formula & symmetry & method & remark & result & experiment \\
\hline
LiFeH$_2$ & P4/mmm & DFT (r2SCAN) & - & maximum on-site magnetic moment 2.10 μ_B; volume magnetization μ$_{0M}$ 0.91 T; magnitude of the spin polarization at the Fermi level 25 %; E(lowest non-FM order) − E(FM) 26 meV per magnetic atom & - \\
CrVO3F & Amm2 & r²SCAN+U & - & maximum on-site magnetic moment 2.39 μ_B; volume magnetization μ$_{0M}$ 0.75 T; E(lowest non-FM order) − E(FM) 18 meV per magnetic atom & - \\
Cr2CCl2 & P-3m1 & r²SCAN+rVV10 & - & maximum on-site magnetic moment 2.37 μ_B; volume magnetization μ$_{0M}$ 0.00 T; E(lowest non-FM order) − E(FM) -377.6 meV per magnetic atom & - \\
CoGeAs & P21/c & DFT (r2SCAN) & the magnetic order is undecided & maximum on-site magnetic moment 0.47 μ_B; volume magnetization μ$_{0M}$ 0.00 T; magnitude of the spin polarization at the Fermi level 0.0 %; E(lowest non-FM order) − E(FM) -0.2 meV per magnetic atom & - \\
NaCuZnF6 & R-3 & DFT (r2SCAN) & - & maximum on-site magnetic moment 1.21 μ_B; volume magnetization μ$_{0M}$ 0.00 T; E(lowest non-FM order) − E(FM) -17 meV per magnetic atom & - \\
monoclinic MnWO₄ & P2/c & r²SCAN+U & - & maximum on-site magnetic moment 4.18 μ_B; volume magnetization μ$_{0M}$ 0.00 T; E(lowest non-FM order) − E(FM) -4 meV per magnetic atom & ordered moment = 4.42 μB (for Mn) \\
CrFeAs & P$\bar{6}$2m & DFT (PBE) & - & maximum on-site magnetic moment 2.46 μ_B; volume magnetization μ$_{0M}$ 0.00 T; magnitude of the spin polarization at the Fermi level 0.0 %; E(lowest non-FM order) − E(FM) -56 meV per magnetic atom & ordered moment = 0.89 μB (single crystal, for Cr, 2.5 K, single-crystal neutron diffraction) \\
LaCoO$_3$ (lanthanum cobaltate) & Cm & r²SCAN+U & - & maximum on-site magnetic moment 2.77 μ_B; volume magnetization μ$_{0M}$ 0.00 T; E(lowest non-FM order) − E(FM) -33 meV per magnetic atom & LaCoO3 (phase not stated): saturation moment per atom = 0.12 μB (10 K, tensile-strained epitaxial film on LSAT(110), magnetization curve) \\